We ran hybrid DFT (HSE06) on FeF4 (Cmmm) (-0.75% uniaxial strain along [100]) (remark: not the ground state) and found that its calculated energy band gap is 2.7 eV. When SrRaSTe (R3m) (uniaxially strained by +2% along [0001]) is calculated with B3LYP, the calculated energy band gap is 2.9 eV. We ran DFT-LDA on α-Bi2SeO5 (under biaxial strain of +1.5% in the (001) plane) and found that its calculated energy band gap is 2.8 eV. We ran DFT (r2SCAN) on L12 Cu3Fe (Pm-3m) (remark: not the ground state) and found that its calculated energy band gap is 0.0 eV. When Pt2ZrS2Se4 (P3m1) is calculated with HISS, the calculated energy band gap is 0.3 eV. When Ca4Sr2TeSe5 (C2) (+1.12% shear, axes [100] and [010]) is calculated with evGW0@r2SCAN, the calculated energy band gap is 3.8 eV. We ran HSE03 on Ga2In2N3As (Pmm2) (under biaxial strain of +1.2% in the (010) plane) and found that its calculated energy band gap is 0.0 eV. We ran HSE06+D3(BJ) on hafnium zirconium titanium sulfide (HfZrTiS6) (P3m1) and found that its calculated energy band gap is 0.9 eV. We ran DFT (r2SCAN) on ScK2SbS4 (P2/m) and found that its calculated energy band gap is 1.7 eV. When ordered Cd0.5Hg0.5S (C2) (under biaxial strain of +2.4% in the (010) plane) is calculated with optB86b-vdW, the calculated energy band gap is 0.8 eV. We ran hybrid DFT (HSE06) on Sc3GaAl2N6 (P3m1) (on the lattice of In3GaAl2N6) and found that its calculated energy band gap is 4.0 eV. As measured, ZnGeN2 (Pna21) has a band gap of 3.4 eV (vapor-liquid-solid grown, photoluminescence). We ran PBE0 on ZnGeN2 (I-42d) ((001) biaxial strain, ε∥ = +1%, ε⊥ = 0) and found that its calculated energy band gap is 3.5 eV. We ran hybrid DFT (HSE06) on lithium gold silicide (LiAu2Si) (Fm-3m) and found that its calculated energy band gap is 0.0 eV. We ran hybrid DFT (HSE06) on beryllium palladium oxide (Be2PdO4) (Cmmm) and found that its calculated energy band gap is 3.5 eV. When MgZn2CdS2Se2 (Pm) is calculated with hybrid DFT (HSE06), the calculated energy band gap is 2.5 eV. When barium palladium copper phosphide (Ba2PdCuP2) (Amm2) is calculated with SOGGA, the calculated energy band gap is 0.0 eV. Experiment gives unstrained MgGeO3 (Pbca) an optical gap of 5.68 eV (polycrystal, 295 K, diffuse reflectance). When MgGeO3 ilmenite (uniaxially strained by -0.5% along [0001]) is calculated with hybrid DFT (HSE06), the calculated energy band gap is 5.9 eV. We ran DFT (PBEsol) on the Ca-Pt-Au compound Ca2PtAu (Fm-3m) and found that its calculated energy band gap is 0.0 eV. We ran HSE12s+SOC on Hf2CSe (P63/mmc) and found that its calculated energy band gap is 0.0 eV. We ran HSEsol+SOC on Ga2GeTe (I-42d) and found that its calculated energy band gap is 0.9 eV. When MgAuGa (F-43m) is calculated with DFT (r2SCAN), the calculated energy band gap is 0.0 eV. We ran v2-sregTM on TaRuCo (P63/mmc) (+3% uniaxial strain along [0001]) and found that its calculated energy band gap is 0.0 eV. We ran hybrid DFT (HSE06) on CaHN (Pnma) and found that its calculated energy band gap is 3.4 eV. When ordered Sn0.25Si0.125Ge0.625 (Cm) is calculated with vdW-DF2, the calculated energy band gap is 0.0 eV.